rVV10 run on Pt2TaS3Se3 in #156 finished: density of states within about 0.2 eV of the Fermi energy = 0.281 states/eV per atom, G_VRH = 26.82 GPa, Young's modulus (Voigt–Reuss–Hill average) = 67.60 GPa, elastic stiffness coefficient c11 = 144.7 GPa, elastic stiffness coefficient c12 = 45.08 GPa, elastic stiffness coefficient c13 = 25.61 GPa
RPA@r²SCAN run on calcium fluorosilicate in #225 finished: ΔE_f = -3.7 eV per atom; vs measured: CaSiF6 (tetragonal): formation enthalpy = -2824 kJ/mol, or -3.659 eV/atom (298.15 K)
HSE06 hybrid DFT run on MoCs2F5 in #123 (remark: not the ground state) finished: ΔE_f = -2.8 eV per atom
DFT (PBEsol) run on ScGd5TeO12 in #1 finished: average distance from Sc to its 7 nearest neighbors = 2.302 Å
WC run on ScSbO4 in #65 finished: effective mass of electrons = 0.34 m_e
DFT (PBEsol) run on palladium tetrafluoride in #43, under biaxial strain of +2.4% in the (001) plane finished: min. optical phonon freq. at Γ (imag. as negative) = 44.28 1/cm
r2SCAN meta-GGA run on tribarium tungstate in #12 finished: mean atomic volume = 17 Å^3/atom
DFT (PBEsol) run on trigonal lithium niobate (remark: without LO-TO splitting) finished: ω_max(Γ) = 876 1/cm; vs measured: LiNbO3 (R-3): highest zone-centre phonon = 738 cm⁻¹ (powder, Raman scattering)
MS-B86bl run on potassium hexafluoroarsenate in #148 finished: computed E_g = 5.5 eV
MACE-MPA-0 (machine-learned potential) run on Na2TlInBr4 in P2/m, +3% uniaxial strain along [100] (remark: without LO-TO splitting) finished: ω_max(Γ) = 140 1/cm
r2SCAN meta-GGA run on Cu3Sc in #194 finished: mean atomic volume = 14 Å^3/atom
TPSS run on AlBAs2 in #160, under biaxial strain of -2% in the (0001) plane finished: strain energy E_s = 8.961 meV/atom, average in-plane normal stress (+ tensile, − compressive) = -3.979 GPa